Simulation summary

(11-20) WC-type tungsten mononitride surface, t_film = 5.7 Å
functional: DFT (PBEsol)
work function: 4.49 eV
observed: WN (phase not stated): work function 5 eV

Mg3Zn2CdTe6 (Cm)
functional: DFT (PBEsol)
volume: 31.6 Å³/atom

(001) NiCr2Te4 surface (C2/m), t_film = 17.9 Å
functional: DFT (PBE)
magnetic moment: 0.82 μB/atom

LaRhGe3 (Fmm2), neutral germanium-on-rhodium antisite defect, biaxial ε∥ = +1.2%, (110) plane in the ordered lattice's basis, cell size 25 atoms
functional: optB88-vdW
density of states within about 0.4 eV of the Fermi level: 0.342 states/eV per atom

CdHg5S6 (Pm)
functional: LAK
calculated widest gap near the Fermi level: 0.227 eV
calculated gap between filled and empty levels: 0.227 eV

(010) Pb2SeTe surface (Pmc21), t_film = 7.5 Å
functional: DFT (PBEsol)
mean distance to the nearest neighbour: 2.905 Å
distance between the film's outermost nuclei: 6.809 Å
shortest distance between two atoms: 2.802 Å

(10-10) C14 Mg2Y surface, t_film = 15.6 Å
functional: DFT (r2SCAN)
work function: 3.40 eV

Cd2HgS2Te (P3m1)
functional: PET-OMAD-S (machine-learned potential)
elastic constant C44: 11.23 GPa
Poisson's ratio (Hill average): 0.377
longitudinal speed of sound in a polycrystal: 3.360 km/s
transverse speed of sound in a polycrystal: 1.491 km/s
elastic Debye temperature: 165.4 K

HfTiZr2O8 (C222), neutral Ti interstitial, 36-atom cell
functional: DFT (r2SCAN)
calculated widest gap near the Fermi level: 3.434 eV
calculated gap between filled and empty levels: 0.083 eV

In2Ga2Se3Te (R3m)
functional: r²SCAN+D3(BJ)
lattice constant a: 3.961 Å
lattice constant c: 50.07 Å

Hf3Si3P8 (C2), neutral vacant phosphorus site (site 4 of 4), 28-atom supercell, referenced to the pure elements
functional: PET-OMat-S (machine-learned potential)
formation energy: 0.98 eV

SrCuP (P63/mmc), Ni substituting for Cu, 25% Ni
functional: DFT (PBEsol)
density of states within about 0.4 eV of the Fermi level: 0.286 states/eV per atom

pyrolusite (manganese(IV) oxide), (001) face, t_film = 7.1 Å
functional: DFT (PBEsol)
remark: not the ground state
mean distance to the nearest neighbour: 1.795 Å
distance between the film's outermost nuclei: 5.699 Å
shortest distance between two atoms: 1.750 Å

SiC (P-6m2)
functional: DFT (PBE)
lattice constant a: 3.089 Å
lattice constant c: 5.382 Å
density: 2.995 g/cm³
mean distance to the nearest neighbour: 1.769 Å
shortest distance between two atoms: 1.629 Å
observed: SiC (phase not stated): density 3.2 g/cm³ (fiber)

(11-20) AgScS2 surface (R3m), t_film = 7.5 Å
functional: DFT (PBEsol)
remark: doubtful: it includes the strain energy of another functional's geometry
surface energy: 0.56 J/m2

zinc-blende AlAs (F-43m), (110) surface, 12.2 Å film
functional: DFT (PBE)
surface energy: 0.71 J/m2

Sn2SSe (Amm2), nanosheet, 1 layer thick
functional: r²SCAN+rVV10
hole mass (harmonic mean over directions): 0.151 m_e

CsRbSnBr2I4 (Cm)
functional: DFT (PBE)
mean distance from Cs to its 12 nearest neighbours: 4.178 Å
mean distance from Rb to its 12 nearest neighbours: 4.177 Å

PdNiBi2 (P-3m1)
functional: DFT (PBEsol)
volume: 20.5 Å³/atom

WC-type niobium(III) nitride, ε_biaxial = -0.5%, strain plane (0001)
functional: DFT (PBE)
density of states within about 0.4 eV of the Fermi level: 0.121 states/eV per atom

lanthanum monoselenide, thin film exposing the (001) face, approximately 9 Å thick, with Lu on the outermost La sites
functional: SCAN
work function: 3.05 eV

In4TeSe2S (Cm), nanosheet, 1 layer thick
functional: PBE+D3(BJ)
calculated smallest direct gap: 1.325 eV

Sb4Se3Te3 (Pm), neutral vacant selenium site (site 5 of 6), 40-atom supercell, referenced to the pure elements
functional: DFT (PBE)
remark: doubtful: it includes the strain energy of another functional's geometry
formation energy: 1.19 eV

Li2AgSn (Fm-3m), neutral lithium-on-tin antisite defect, simulation box of 32 atoms
functional: DFT (r2SCAN)
mean outward shift of the defect site's first shell of neighbours: 0.009 Å
largest shift of a host atom: 0.031 Å

PtPd, thin film exposing the (100) face, film thickness ~9 Å, {111}-oriented with respect to the parent cubic axes
functional: DFT (PBE)
work function: 5.50 eV

(100) NiPdSi2 surface (Pmn21), t_film = 8.5 Å
functional: DFT (PBEsol)
surface energy: 1.81 J/m2

(110) rocksalt stannous selenide surface, t_film = 10.5 Å
functional: DFT (PBEsol)
work function: 4.08 eV
observed: SnSe (Pnma): work function 3.9 eV

LuOs2Si2 (I4/mmm)
functional: DFT (PBEsol)
density of states within about 0.2 eV of the Fermi level: 0.573 states/eV per atom

Hf4Zr2C5N (Pm)
functional: DFT (PBEsol)
volume: 12.2 Å³/atom

aluminium nitride (Cmc21), cadmium replacing aluminum, 12.5% Cd doping, +3% biaxial strain in the (10-10) plane
functional: hybrid DFT (HSE06)
calculated widest gap near the Fermi level: 3.081 eV
calculated gap between filled and empty levels: 0.000 eV
net spin moment of the cell: 1 μB
largest spin moment on one atom: 0.237 μB
observed: undoped AlN (P63mc): band gap 6.19 eV (7 K)

NaLiGa2Te4 (I-4)
functional: PET-MAD-S 1.6 (machine-learned potential)
remark: doubtful: the cell and its end members may not have kept one structure
energy of mixing from LiGaTe2 and NaGaTe2 in the I-42d structure: 15.03 meV/atom

(11-20) quicksilver surface (P6/mmm), t_film = 5.6 Å
functional: DFT (PBEsol)
remark: doubtful: it includes the strain energy of another functional's geometry
surface energy: 0.39 J/m2